Simulation summary

indium aluminum arsenide In2AlAs3 (P3m1, No. 156); DFT (PBE); mean atomic volume 27 Å^3/atom
ordered Hf0.5Zr0.5O2 (P-4m2, No. 115); rev-vdW-DF2; mean atomic volume 11 Å^3/atom
hafnium tantalum carbide Hf4TaC5 (R-3m, No. 166); PET-OMAD-S (machine-learned potential); mean atomic volume 12 Å^3/atom
cubic SrTiO3 (Pm-3m, No. 221); WC; mean atomic volume 12 Å^3/atom [experiment: volume = 11.85 Å³/atom (diffraction)]
cadmium zinc gallium oxide CdZnGa4O8 (F-43m, No. 216), uniaxial strain ∥ [110]: +2.4%; SCAN; mean atomic volume 11 Å^3/atom
ordered Mg0.5Zn0.5O (P3m1, No. 156), uniaxial strain ∥ [0001]: -0.8%; rigid-ion Morse (force field); mean atomic volume 12 Å^3/atom
TiMoCoAl intermetallic (Pmmm, No. 47), (010)-plane biaxial strain: -3%; PET-OMat-S (machine-learned potential); mean atomic volume 14 Å^3/atom
Fe7CoPdNi5 intermetallic (P4mm, No. 99), (001)-plane biaxial strain: -0.5%; DFT (PBEsol); mean atomic volume 11 Å^3/atom
potassium tantalum niobium oxide K2TaNbO6 (R3m, No. 160), (0001)-plane biaxial strain: +4.5%; PW91; mean atomic volume 14 Å^3/atom
Mg5Pb intermetallic (R32, No. 155); EAM (force field); mean atomic volume 24 Å^3/atom
TiRuIrAl intermetallic (P4mm, No. 99), under 9 GPa; DFT (LDA); mean atomic volume 13 Å^3/atom
Ga2AlBN4 (P3m1, No. 156), under 2 GPa; MACE-MPA-0 (machine-learned potential); mean atomic volume 10 Å^3/atom
magnesium cadmium chromium oxide MgCdCr3O8 (P63mc, No. 186); PBE+U; mean atomic volume 12 Å^3/atom
K2NiF4-type Sr2RuO4, uniaxial strain ∥ [100]: +2%; DFT (PBE); mean atomic volume 14 Å^3/atom [experiment: unstrained Sr2RuO4 (I4/mmm): volume = 13.56 Å³/atom (diffraction)]
ZrSiO4 (F-43m, No. 216); DFT (LDA); mean atomic volume 23 Å^3/atom [experiment: ZrSiO4 (I41/amd): volume = 10.95 Å³/atom (diffraction)]
CrSi2 (P6422); MACE-MPA-0 (machine-learned potential); mean atomic volume 12 Å^3/atom [experiment: volume = 12.02 Å³/atom (diffraction)]
ε-Ag3Sn (Pmmn, No. 59), (001)-plane biaxial strain: +0.75%; PET-OMAD-S (machine-learned potential); mean atomic volume 18 Å^3/atom [experiment: unstrained Ag3Sn (Pmmn): volume = 18.49 Å³/atom (diffraction)]
Fe2PtNi (Pmm2), -1.5% biaxial strain in the (010) plane; EAM (force field); mean atomic volume 12 Å^3/atom
Cu2ZnSnO4 (P-3m1), +2.25% biaxial strain in the (0001) plane; DFT (PBEsol); mean atomic volume 13 Å^3/atom
1T-TiSe2; PBE+D3(BJ); mean atomic volume 21 Å^3/atom [experiment: volume = 21.60 Å³/atom (diffraction)]
TaWCo6 (P-6m2), +1.5% biaxial strain in the (11-20) plane; PET-OMat-S (machine-learned potential); mean atomic volume 12 Å^3/atom
Ba3Al3SiGe2 (R32, No. 155), (0001)-plane biaxial strain: +1.5%; DFT (PBE); mean atomic volume 29 Å^3/atom
Ag2SeP (R-3m); PET-OMAD-S (machine-learned potential) (remark: doubtful: it relaxed to a cell whose proportions differ from the given one's by over 8%); mean atomic volume 18 Å^3/atom
MgSeO4 (Cmcm, No. 63); DFT (PBE); mean atomic volume 13 Å^3/atom